Simulation summary

W3Al in Pm-3n was studied in r2SCAN meta-GGA, where its B0 equals 268 GPa.

Within rVV10, CuH4CoO4 in P-1, no. 2 is found to have a unit-cell parameter a of 3.302 angstrom, a unit cell dimension b of 4.613 angstrom, a length of lattice vector c of 5.499 angstrom, a crystallographic density Dx of 3.816 g/cc, a ⟨dNN⟩ of 1.188 angstrom and a shortest Cu–X distance (X in the first shell) of 1.996 angstrom.

Within DFT (PBEsol), ordered Ni2Ge0.75Si0.25 in Imm2, no. 44 (under an applied pressure of 12 GPa) is found to have a largest Ni–ligand distance in the first coordination shell of 2.600 angstrom and a relative volume variation of -5.041 %.

Cd4Sc in I4/m, no. 87 was studied in DFT (PBEsol), where its total density of states (TDOS) at EF equals 0.510 states/eV per atom.

Within GFN1-xTB (tight binding), HgLiC12 in P6/mmm, no. 191 is found to have a C33 of 27.08 GPa, a C44 of 1.15 GPa and a Poisson's ratio (Hill) of 0.253.

When PtSn (P63/mmc) is measured, the volume is 19.78 Å³/atom (diffraction). NiAs-type PtSn in P63/mmc was studied in DFT (PBE), where its volume equals 21.2 A^3/atom.

Within DFT (PBEsol), YAgS2 in R-3m, no. 166 is found to have a C33 of 86.89 GPa, a C44 of 6.92 GPa and a Poisson's ratio (Hill) of 0.393.

When unstrained InAs (F-43m) is measured, the highest zone-centre phonon is 217 cm⁻¹ (at room temperature, by Raman scattering). Within SevenNet-l3i5+D3(BJ) (machine-learned potential), zinc-blende InAs in F-43m (-3% biaxial strain in the (001) plane, other dimensions held) (remark: without LO-TO splitting) is found to have a highest phonon wavenumber at q = 0 (without LO–TO splitting) of 215 cm^-1.

A 2D form of ordered Mo0.75W0.25S2 (biaxial in-plane strain ε = +0.8%) was studied in DFT (PBEsol), where its calculated lowest direct band-gap energy E_dir equals 1.641 eV.

In experiments on unstrained Ca2NI (R-3m), a = 3.809, c = 21.795 Å. Within DFT (PBEsol), Ca2NI in R-3m, no. 166 (uniaxial strain ∥ [11-20]: -1%) is found to have a unit-cell parameter a of 3.756 angstrom, a length of lattice vector c of 21.65 angstrom, a crystallographic density Dx of 4.192 g/cc, a ⟨dNN⟩ of 2.655 angstrom, a shortest Ca–X distance (X in the first shell) of 2.460 angstrom and a largest Ca–ligand distance in the first coordination shell of 2.485 angstrom.

Within DFT (PBE), RuWO4 in Cmmm, no. 65 is found to have a N(E) within ~0.2 eV of EF of 0.477 states/eV per atom.

orthorhombic PtSi in Pnma, no. 62 (under biaxial strain of +2% in the (001) plane, other dimensions fixed) was studied in WC, where its N(E) within ~0.2 eV of EF equals 0.238 states/eV per atom.

Within DFT (PBEsol), Ni2NBr in P3m1, no. 156 (remark: doubtful) is found to have a mean carrier speed at the Fermi energy of 2.337 10⁵ m/s.

Within revPBE, ordered Hf0.5Ti0.5Mo0.5W0.5O4 in Pmmm, no. 47 (biaxial ε∥ = +2%, (100) plane) is found to have a total magnetic moment per atom of 0.19 μB per atom.

Within DFT (PBE), SnMgO2 in P-6m2, no. 187 (at the lattice parameters of MgZnO2) is found to have a ⟨dNN⟩ of 2.027 angstrom and a mean distance between the tin site and the 5 closest atoms of 2.085 angstrom.

Within DFT (PBE), TiSiO4 in I41md (at 4.5 GPa) is found to have a relative volume variation of -1.897 %.